Computed values

optPBE-vdW run on tetragonal BaO3Zr (space group I4/mcm), strained +2.25% in shear between [100] and [001] finished: calculated minimum vertical band gap = 3.210 eV [lab value: unstrained BaO3Zr (cubic perovskite, Pm-3m): smallest direct gap 4.86 eV (UV-visible transmittance)]
DFT-HSE06 run on monoclinic ordered SnPtS1.5Se2.5 (space group Pm), lattice fixed to that of Ti2Pt2S3Se5 finished: calculated minimum vertical band gap = 1.145 eV, median photon energy hν for optical transitions = 3.865 eV
DFT-PBEsol run on tetragonal BrC2CsN2Pd (space group I4/mmm), at 2 GPa finished: calculated minimum vertical band gap = 0.713 eV
DFT (LDA) run on Ag2ZnSiS4 (space group Pc) finished: calculated minimum vertical band gap = 1.893 eV [lab value: optical gap 3.28 eV]
DD-PBE0 run on monoclinic C18H8N4O2 (space group C2/m), +2% strain along [100], no Poisson relaxation finished: calculated minimum vertical band gap = 3.811 eV
SCAN0 run on MgHg3S4 (space group C2/m), on the lattice of MgHg3Se4 finished: calculated minimum vertical band gap = 2.615 eV
r2SCAN+D3(BJ) run on tetragonal ordered Cd0.4Zn0.6Se (space group I-4m2), biaxially strained by +1.2% in the (001) plane finished: calculated minimum vertical band gap = 1.442 eV
HISS run on monoclinic C16H6F4N2O2 (space group P21/c), at 2 GPa finished: calculated minimum vertical band gap = 1.909 eV
HSE06+D3 run on rhombohedral B4CCl6O (space group R3m) finished: calculated minimum vertical band gap = 5.476 eV
DFT-HSE06 run on trigonal ordered Mg0.25Cd0.5Hg0.25S (space group P3m1), lattice fixed to that of MgCd2HgSe4 finished: calculated minimum vertical band gap = 1.512 eV, modulus of rigidity (Hill average) = 20.31 GPa, Hill Young's modulus E_H = 50.09 GPa, second-order elastic constant C11 = 60.39 GPa, second-order elastic constant C12 = 20.00 GPa, second-order elastic constant C13 = 14.05 GPa
HSE06+D3(BJ) run on monoclinic C4HN5 (space group P21/c), at 6 GPa finished: calculated minimum vertical band gap = 4.805 eV
DFT-r2SCAN run on cubic Co4NaO8Y (space group F-43m) finished: calculated minimum vertical band gap = 1.730 eV
DFT-HSE06 run on trigonal ordered CdBe2Se1.5Te1.5 (space group P3m1), biaxially strained by +2.4% in the (0001) plane finished: calculated minimum vertical band gap = 1.462 eV, strain energy per atom = 8.541 meV per atom, mean biaxial stress (tension positive) = 2.412 GPa
HSEsol run on trigonal CdMg5Te6 (space group P3m1) finished: calculated minimum vertical band gap = 2.542 eV
DFT-HSE06 run on orthorhombic AgCuHfRb2Te4 (space group C222), at 2 GPa finished: calculated minimum vertical band gap = 2.337 eV
DFT-HSE06 run on trigonal La2LuO9Y3 (space group P3m1), biaxially strained by -1.6% in the (10-10) plane finished: calculated minimum vertical band gap = 5.521 eV, strain energy per atom = 2.168 meV per atom, mean biaxial stress (tension positive) = -1.511 GPa